DFT results

compound	space group	case	functional	computed energy gap [eV]	experimental value
Pd5CuGa6	Cmmm, no. 65	(010) slab, film thickness 13.0 Å	DFT-r2SCAN	0.0	-
NbSn2	I4/mcm, no. 140	-	PBEsol+DMFT	0.0	NbSn2 (Fddd): band gap 0 eV (a metal, no gap)
MoNi2	P6/mmm, no. 191	(10-10) slab, film thickness 10.5 Å	DFT-HSE06	0.0	-
Ta3V3SiGe2	P-62m, no. 189	-	DFT-HSE06	0.0	-
SrPbSSe	R3m, no. 160	-	DFT-HSE06	2.3	-
GeI2	R-3m	sheet, 3 layers	DFT-HSE06	2.7	bulk GeI2 (P-3m1): band gap 2.59 eV (optical measurement)
Cs2HgClBr3	Immm, no. 71	(100) slab, film thickness 8.2 Å	DFT-HSE06	2.3	-
RhAsP	P21/c, no. 14	-	SCAN+rVV10	0.6	-
Ca3PdCu	P21/m, no. 11	(010) slab, film thickness 6.3 Å	optB88-vdW	0.0	-
CaMgTeSO8	P3m1	-	DFT-PBEsol	2.5	-
CoV	Pm-3m, no. 221	-	DFT-HSE06	0.0	-
In2PSb	P-3m1, no. 164	(10-10) slab, film thickness 3.4 Å	HISS	0.0	-
RuO2	P42/mnm	(110) surface, 12.6 Å film	DFT-PBEsol	0.0	bulk RuO2 (rutile, P42/mnm): band gap 0 eV (metallic, no gap)
RaSr2F6	I4/mmm	(100) surface, 4.2 Å film	HLE16	7.2	-
ZnAl3	C2/m, no. 12	(010) slab, film thickness 5.6 Å	DFT (LDA)	0.0	-
orthorhombic perovskite strontium tin oxide	Pnma, no. 62	(001) slab, film thickness 11.4 Å	DFT-HSE06	2.9	bulk SrSnO3 (Pnma): band gap 3.93 eV
In2AlPSbAs	Pm	-	TPSSh	0.6	-
HfZrMoIr	F-43m	(110) surface, 11.5 Å film	HSEsol+SOC	0.0	-
Ti2TaMo6	C2/m	(010) surface, 6.6 Å film	optB88-vdW	0.0	-
BeCdSe2	Pna21	(100) surface, 16.8 Å film	TASK	3.3	-
NaLiBe2P2	P-3m1, no. 164	(11-20) slab, film thickness 3.6 Å	DFT-HSE06	2.6	-
CaZr4Zn5	P4/mmm, no. 123	(101) slab, film thickness 9.9 Å	HSEsol	0.0	-
BaSr3Cu4O6	P1, no. 1	-	DFT-HSE06	3.5	-
La3Ni4Si2	C2/m, no. 12	(010) slab, film thickness 4.0 Å	DFT-HSE06	0.0	-